Calculated properties

Formula	Space group	Case	Method	Remark	Result	experimental value
Ti3IrNi3Si5	R3m	-	MACE-MPA-0 (machine-learned potential)	-	V/N 14.9 A^3/atom	-
IrSi2	Fm-3m	-	PBEsol	-	V/N 15.3 A^3/atom	-
NbTaGe	I4/mmm	-	PBEsol	-	lowest optical-branch frequency at the BZ center (negative for an imaginary mode) 92.47 cm-1	-
Pb$_2$Hg$_2$STe$_3$	C2/m, monoclinic	-	MACE-MPA-0 (machine-learned potential)	-	formation energy per atom -0.21 eV atom⁻¹	-
C$_6$H$_8$N$_{10}$O$_{10}$	P$\bar{1}$, triclinic	P = 3 GPa	HSE06+D3	-	longest H–neighbour distance in the first coordination sphere 1.027 Å; (V − V$_0$)/V$_0$ -11.26 %	-
anti-CdI2-type Ti$_2$O	-	-	HSE06	-	V/N 11.9 A^3/atom	-
Cd$_2$MgS$_3$	Cc, monoclinic	-	PET-OMat-S (machine-learned potential)	-	VRH shear modulus G 18.33 GPa; aggregate Young's modulus Y (VRH) 49.38 GPa; Voigt-Reuss-Hill Poisson ratio ν$_{VRH}$ 0.347; polycrystalline P-wave velocity 4.533 km s⁻¹; polycrystalline transverse sound velocity 2.193 km s⁻¹; elastic Debye temperature θ$_D$ 250.7 K	-
tetragonal AgInSe$_2$	-	(110) in-plane biaxial strain of +1%	PET-OMAD-S (machine-learned potential)	-	V/N 27.6 A^3/atom	unstrained AgInSe2 (I-42d): volume 27.27 Å³/atom (diffraction)
LaAuOS	Cmme, orthorhombic	-	GW (G0W0@HSE06)	-	calculated band gap 1.47 eV	-
SrTaNO$_2$	Pmc2$_1$, orthorhombic	-1% uniaxial strain parallel to [010]	HSE06	-	calculated minimum direct band gap 2.299 eV; optical transition energy (median) 8.096 eV; strain-induced change in total energy 1.107 meV per atom; σ (uniaxial, tension positive) -2.549 GPa	unstrained SrTaNO2 (perovskite, I4/mcm): optical gap 2.1 eV (powder, 298 K, diffuse reflectance onset)
Pd$_2$Al	P6$_3$/mmc, hexagonal	-	PBEsol	-	V/N 14.3 A^3/atom	-
TiSn$_3$S$_8$	R$\bar{3}$m, rhombohedral	(11$\bar{2}$0) in-plane biaxial strain of -1%	LDA	-	calculated minimum direct band gap 0.338 eV	-
TiCo5	F-43m	+1.5% biaxial strain in the (001) plane	PBEsol	doubtful	density of electronic states g(E) within roughly 0.2 eV on either side of the Fermi level 1.240 states/eV per atom; spin polarization ratio near the Fermi energy -67.70 %; largest atomic spin magnetic moment 1.667 μB; magneto-crystalline anisotropy energy per atom (positive values indicate an easy axis) -0.032 meV per atom; magnetocrystalline anisotropy energy density (positive for an easy axis) -0.450 MJ/m³; atomic orbital magnetic moment (most magnetic element) 0.066 μB	-
α-Ta2C	P-3m1	-	v2-sregTM	doubtful	average Fermi velocity 4.267 10⁵ m/s	-
Pd$_8$CuAuIn$_6$	I4/mmm, tetragonal	-	r2SCAN	-	lattice constant a 4.631 Å; unit-cell parameter c 25.13 Å; crystallographic density D$_x$ 11.10 g/cc; mean nearest-neighbour distance 2.784 Å	-
Cu$_2$HgGeSe$_3$Te	Cm, monoclinic	-	vdW-DF-C09	-	density of electronic states g(E) within roughly 0.4 eV on either side of the Fermi level 0.136 states/eV per atom	-